Calculations on GaTiSi (Cmcm) (+2.4% biaxial strain in the (001) plane, other dimensions held) with DFT (r2SCAN) yield a mean NN distance of 2.570 Å, a distance from gallium to the closest atom in its first coordination shell of 2.600 Å and a longest Ga–X distance (X = first-shell neighbor) of 3.225 Å.

With rVV10, we obtain for ordered PtSe₁.₅Te₀.₅ (P3m1) (+2% uniaxial strain along [1-100]) a DOS near EF (about ±0.2 eV) of 0.328 states/eV per atom, an E_strain of 2.975 meV atom⁻¹ and a σ_uniaxial (tensile > 0) of 2.110 GPa.

Calculations on ordered Mg₀.₅Cd₀.₅S₀.₅Se₀.₅ (Pmm2) (+1.6% biaxial strain in the (010) plane, other dimensions held) with BEEF-vdW yield a calculated lowest direct bandgap of 1.557 eV.

Calculations on PtHf₂H₂ (I4/mmm) with SevenNet-0 (machine-learned potential) yield a lowest optical phonon frequency at Γ (imaginary shown as negative) of -146.3 cm-1.

With DFT-PBEsol, we obtain for MgCd2Hg2Se5 (I-4m2) (-3.6% uniaxial strain along [110]) a lowest optical phonon frequency at Γ (imaginary shown as negative) of 18.33 cm-1.

With optPBE-vdW, we obtain for W₂VNb (P4/mmm) a lowest optical phonon frequency at Γ (imaginary shown as negative) of 105.5 cm-1.

Calculations on B19 PtV (+1.6% uniaxial strain along [010], other dimensions held) with MACE-MPA-0 (machine-learned potential) yield a lowest optical phonon frequency at Γ (imaginary shown as negative) of 74.02 cm-1.

With DFT-PBEsol, we obtain for ordered K₀.₅Rb₁.₅In₂PbSn (I4mm) an average volume per atom of 35.0 A^3/atom.

With N12, we obtain for Fe₂As (P4/nmm) (remark: doubtful: it relaxed to a cell whose proportions differ from the given one's by over 8%) a net magnetic moment μ of 0.94 μ_B/atom.

With DFT (r2SCAN), we obtain for cubic BaFeO3 (Pm-3m) a DOS near EF (about ±0.4 eV) of 0.158 states/eV per atom and a maximum local spin moment of 3.405 Bohr magnetons.

With HISS, we obtain for BaSiF6 (R-3m) (+3% uniaxial strain along [0001], other dimensions held) a calculated lowest direct bandgap of 11.16 eV, an E_strain of 4.063 meV atom⁻¹ and a σ_uniaxial (tensile > 0) of 3.061 GPa.

With rigid-ion Morse (force field), we obtain for scheelite-type ZrGeO₄ (+0.75% biaxial strain in the (001) plane) (remark: without LO-TO splitting) a highest optical phonon frequency at Γ of 886 cm-1. Experiment gives unstrained ZrGeO4 (I41/a) a highest zone-centre phonon of 802 cm⁻¹ (powder, Raman spectroscopy).

With vdW-DF-C09, we obtain for MgHgO2 (R-3m) (+1.2% uniaxial strain along [0001]) an average volume per atom of 13.5 A^3/atom.

With DFT-PBEsol, we obtain for ScPO₄ (Cmmm) an E_form of -2.54 eV per atom.

With AM05, we obtain for quaternary Heusler SnNiCoMn a net magnetic moment μ of 1.17 μ_B/atom. Measurements on SnNiCoMn (F-43m) find a saturation moment per atom of 1.2 μB (5 K, magnetisation isotherm to 50 kOe).

With DFT-PBEsol, we obtain for Ba₂CN₂Cl₂ (C2/m) a CBM effective mass of 0.48 m_e.